Compound  Symmetry  Case  experiment  Method  Remark  Highest-frequency Γ mode without LO–TO splitting [cm-1]
TlAlSSe  #160  under biaxial strain of +2.25% in the (0001) plane, other dimensions fixed  -  optB88-vdW  without LO-TO splitting  336
SrCd2As2  P-3m1  -  -  PET-MAD-S 1.6 (machine-learned potential)  without LO-TO splitting  160
hcp copper  #194  -  -  SevenNet-l3i5 (machine-learned potential)  without LO-TO splitting  269
trigonal trimagnesium dibismuthide  -  -  -  r²SCAN  without LO-TO splitting  239
inverse perovskite Sc3AlN  -  -  -  GGA-PBEsol  without LO-TO splitting  516
BiAsN2F2  #15  -  -  PET-MAD-S 1.6+D3(BJ) (machine-learned potential)  without LO-TO splitting  906
Pb2TiRuO6  P4/mmm  -  -  GGA-PBEsol  without LO-TO splitting  683
Cd4SSe2Te  Pm  -  -  GGA-PBE  without LO-TO splitting  241
Sn2SeTe  R-3m  at 1.5 GPa  -  PET-OMat-S (machine-learned potential)  without LO-TO splitting  124
stannous sulfide  -  2D slab, at the lattice parameters of SnSe  -  r²SCAN  doubtful: it relaxed to a cell whose proportions differ from the given one's by over 8%; without LO-TO splitting  322
cubic ReO3  Pm-3m  -  -  PET-OMat-S (machine-learned potential)  without LO-TO splitting  682
Sc5In3N8  #25  -  -  PET-OMat-S (machine-learned potential)  without LO-TO splitting  582
MgCdSTe  P3m1  +2% biaxial strain in the (0001) plane  -  PBE+D3(BJ)  without LO-TO splitting  351
Sc2InAlN4  #166  under uniaxial strain of -1% in the [0001] direction  -  GGA-PBEsol  without LO-TO splitting  676
PbSrZr2O6  #38  -  -  SevenNet-0+D3(BJ) (machine-learned potential)  without LO-TO splitting  743
SnGeO4  #65  under uniaxial strain of -1.2% in the [010] direction  -  PBE+D3  without LO-TO splitting  754
NbMo  #65  +3% isotropic strain within the (100) plane  -  PET-OMat-S (machine-learned potential)  without LO-TO splitting  208
LaGeGa  #119  -  -  MACE-MPA-0 (machine-learned potential)  without LO-TO splitting  239
NiCl2  -  sheet  -  PET-OMat-S (machine-learned potential)  without LO-TO splitting  263
Ba2BiNbO6  #123  -  -  MACE-MPA-0 (machine-learned potential)  without LO-TO splitting  672
CoAgZn2  #123  -0.5% isotropic strain within the (001) plane  -  PET-MAD-S 1.6 (machine-learned potential)  without LO-TO splitting  244
ZnAl2O4  -  sheet  -  GGA-PBE  without LO-TO splitting  933
rock-salt HfN  Fm-3m  -  -  PBE+rVV10L  without LO-TO splitting  496
GaAl3N4  P-4m2  -2.4% biaxial strain in the (110) plane  -  CHGNet 0.3.0 (machine-learned potential)  without LO-TO splitting  741
InGaN2  #115  -  -  GGA-PBEsol  without LO-TO splitting  612
δ-AuSn  -  -  -  PET-MAD-S 1.6 (machine-learned potential)  without LO-TO splitting  160
ScNbO4  Cmmm  -  -  MACE-MPA-0 (machine-learned potential)  without LO-TO splitting  745
WSSe  #160  +0.75% isotropic strain within the (0001) plane  WSSe (Janus 2H-type monolayer, P3m1): highest zone-centre phonon 423 cm⁻¹ (monolayer, 10 K, Raman)  GFN1-xTB (tight binding)  without LO-TO splitting  415
sodium lanthanum titanate  #121  -  -  GGA-PBEsol  without LO-TO splitting  818
GaSc3O6  #146  -  -  GGA-PBEsol  without LO-TO splitting  642
lithium bromide  #186  at the lattice parameters of LiCl  LiBr (Fm-3m): highest zone-centre phonon 170 cm⁻¹ (film, far-infrared transmission)  GGA-PBE  without LO-TO splitting  412
In3GaSe4  I-42m  on the lattice of In3GaTe4  -  GGA-PBE  without LO-TO splitting  223